w-aluminum nitride(10-10) surface, film thickness 21.4 Å
functional: PBE+D3
electron affinity: 2.6 eV
experimental value: AlN (P63mc): electron affinity = 1.9 eV

indium monotelluride (space group R3m), nanosheet, number of layers: 3
functional: PBE+D3(BJ)
remark: doubtful
electron affinity: 4.1 eV

strontiofluorite (strontium fluoride), (111) surface plane, film thickness 16.9 Å
functional: HSE06@PBE
electron affinity: 1.1 eV

As2STe2 (space group Cm), (010) surface, 3.9 Å film
functional: DFT (r2SCAN)
electron affinity: 4.1 eV

ordered Sb2Se1.5S1.5, nanosheet
functional: DFT (PBE)
remark: doubtful
electron affinity: 4.5 eV

ScSbSeTe2 (space group R3m), nanosheet, 1L
functional: r²SCAN+D3(BJ)
remark: doubtful
electron affinity: 4.0 eV

alpha-germanium monotelluride(11-20) surface, film thickness 4.2 Å
functional: LAK
electron affinity: 4.0 eV
experimental value: GeTe (R3m): electron affinity = 4.2 eV (2e+20 carriers per cm³, from Al-Al2O3-GeTe junction, tunnelling)

CdSbS2Br(010) surface (space group C2/m), film thickness 3.9 Å
functional: DFT (PBEsol)
electron affinity: 3.9 eV

rock-salt CaSe (space group Fm-3m), (001) surface, 5.9 Å film
functional: DFT-LDA
electron affinity: 2.9 eV
experimental value: CaSe (Fm-3m): electron affinity = 2.32 eV (temperature dependence of conductivity and thermionic emission)

In2AlAs3(100) surface (space group I-4m2), film thickness 8.4 Å
functional: DFT-LDA
electron affinity: 4.3 eV

ordered Ga0.75Al0.25As(010) surface (space group Cm), film thickness 6.1 Å
functional: SCAN
electron affinity: 4.5 eV

aluminium phosphate(001) surface (space group P21), film thickness 4.5 Å
functional: PBE+D3
electron affinity: 2.7 eV

thenardite-type silver sulphate(001) surface, film thickness 15.3 Å
functional: DFT (PBE)
electron affinity: 4.8 eV

beta-GaAlO3(001) surface (space group C2/m), film thickness 5.6 Å
functional: HSE06@PBE
electron affinity: 5.1 eV

half-Heusler ScPdSb(110) surface, film thickness 8.9 Å
functional: DFT (r2SCAN)
electron affinity: 3.7 eV

Si3Ge2Sn(11-20) surface (space group P3m1), hydrogen-terminated film, 4.0 Å thick
functional: HSE03
electron affinity: 2.7 eV

gamma-yttrium pyrosilicate(010) surface, film thickness 5.4 Å
functional: rev-vdW-DF2
electron affinity: 2.9 eV

orthorhombic molybdenum(VI) oxide, nanosheet, number of layers: 2
functional: DFT-LDA
electron affinity: 7.1 eV
experimental value: MoO3 (Pnma): electron affinity = 6.4 eV

MgSn2O5 (space group Cmcm), (001) surface, 15.3 Å film
functional: HSE06@PBE
electron affinity: 5.2 eV

2H-tin(IV) sulfide (space group P-3m1), nanosheet, number of layers: 3
functional: PBEsol+D3(BJ)
electron affinity: 5.3 eV
experimental value: SnS2 (P-3m1): electron affinity = 4.24 eV

ordered InSe0.5S0.5 (space group R3m), nanosheet, number of layers: 3
functional: r²SCAN+D3(BJ)
remark: doubtful
electron affinity: 4.9 eV

ordered Ga0.6Al0.4Sb(100) surface (space group Imm2), film thickness 6.5 Å
functional: DFT (r2SCAN)
electron affinity: 4.7 eV

Cd2AsI (space group P3m1), sheet, 2 layers
functional: hybrid DFT (HSE06)
remark: doubtful
electron affinity: 3.7 eV

ordered In0.5Ga0.5S (space group P-3m1), nanosheet, number of layers: 2
functional: r²SCAN+D3(BJ)
electron affinity: 4.5 eV

SrCd2P2, (0001) thin film, ~15 Å thick, indexed on the ordered crystal's axes, outermost Cd replaced by Mg
functional: DFT (PBEsol)
electron affinity: 2.8 eV

Al4P2AsSb(11-20) surface (space group R3m), film thickness 10.1 Å
functional: hybrid DFT (HSE06)
electron affinity: 4.3 eV

zincite (zinc(II) oxide), (10-10) surface plane, film thickness 11.2 Å
functional: DFT (PBEsol)
electron affinity: 5.0 eV
experimental value: electron affinity = 4.6 eV ((10-10) face)

SnGeSb4Te8 (space group C2/m), nanosheet, number of layers: 2
functional: DFT-LDA
electron affinity: 4.5 eV

O'3-sodium nickelate(100) surface, film thickness 5.0 Å
functional: DFT-LDA
electron affinity: 6.6 eV

ordered NaCl0.6Br0.4(001) surface (space group C2/m), film thickness 12.8 Å
functional: HSE06@PBE
electron affinity: 1.8 eV

K2AgTaS4(010) surface (space group Fddd), film thickness 10.1 Å
functional: DFT (PBE)
electron affinity: 3.4 eV

ilmenite-type magnesium metastannate(0001) surface (space group R-3), film thickness 13.9 Å
functional: DFT (PBE)
electron affinity: 2.8 eV